First-principles data

## ZnAl2O4 spinel [Fd-3m]
DFT (LDA) results
average volume per atom: 9.2 Å^3/atom
measured: volume 9.44 Å³/atom (diffraction)

## Rb₂PdCl₄ (rubidium tetrachloropalladate) [P4/mmm, No. 123], +1.6% (001) biaxial strain
PET-MAD-S 1.6 (machine-learned potential) results
average volume per atom: 33.1 Å^3/atom